Crystal & Symmetry & Method & Calculated band gap [eV] & experimental value \\
\hline
BaPbTi2O6 & R3m & r2SCAN meta-GGA & 2.83 & - \\
trigonal Hf2CsN3 & P-3m1, No. 164 & r2SCAN meta-GGA & 1.42 & - \\
Zr4ICl3 & Pm & optB86b-vdW & 0.00 & - \\
AgInS2 & Pna21 & r2SCAN meta-GGA & 0.97 & band gap 1.98 eV (300 K, polarized electroreflectance) \\
rhombohedral AuOF & R-3, No. 148 & HSE06 hybrid DFT & 3.05 & - \\
antifluorite potassium hexachloroplatinate & - & HSE06 hybrid DFT & 3.11 & - \\
rhombohedral ZnSnF6 (zinc hexafluorostannate) & R-3, No. 148 & r2SCAN+rVV10 & 4.61 & - \\
tetragonal Pt3NaP & P4/nmm, No. 129 & r2SCAN meta-GGA & 0.00 & - \\
aragonite-type lead carbonate & - & r2SCAN meta-GGA & 3.82 & band gap 4.4 eV \\
Tl2AgI3 & R-3 & HSE06 hybrid DFT & 3.08 & - \\
ZnS2 & P-421m & DD-RSH-CAM with spin-orbit coupling & 3.41 & ZnS2 (Pa-3): band gap 2.7 eV \\
ScAu2 & I4/mmm & r2SCAN+rVV10 & 0.00 & - \\
rhombohedral NaBiS2 (sodium bismuth sulfide) & R-3m, No. 166 & HSE06 hybrid DFT & 2.12 & NaBiS2 (alloy, Fm-3m): band gap 1.4 eV (nanostructure, optical absorption) \\
trigonal Pa2KAs3 & P-3m1, No. 164 & DFT (PBE) & 0.00 & - \\
monoclinic BiBr2Cl & C2/m, No. 12 & HSE06+D3 & 3.58 & - \\
rhombohedral TaHfN2 & R-3m, No. 166 & r2SCAN meta-GGA & 0.00 & - \\
monoclinic TaUO5F & P21/c, No. 14 & HSE06 hybrid DFT & 3.93 & - \\
PdHf2S6 & P-3m1 & HSE06 hybrid DFT & 1.32 & - \\
cubic Sn2Cs2S3 & I213, No. 199 & r2SCAN+rVV10 & 1.25 & - \\
rhombohedral NaGaO2 (sodium gallate) & R-3m, No. 166 & r2SCAN meta-GGA & 4.02 & - \\
orthorhombic SrB4O7 (strontium tetraborate) & Pmn21, No. 31 & DD-r2SCANH with spin-orbit coupling & 11.24 & optical gap 10.33 eV (orthorhombic Pmn21, optical absorption edge) \\
cubic Tl2SnCl6 (thallium hexachlorostannate) & Fm-3m, No. 225 & HSE06 hybrid DFT & 3.47 & - \\
Mn4CoSb4 & Pmm2 & r2SCAN meta-GGA & 0.00 & - \\
Cd4OF6 & P42/nmc & r2SCAN meta-GGA & 2.50 & - \\